Calculated properties

1. Ba₃CaO₉Ru₂ (P3̄m1, No. 164): OFR2 atomic volume 13.6 A^3/atom [measured: Ba3CaO9Ru2 (P63/mmc): volume 14.60 Å³/atom (diffraction)]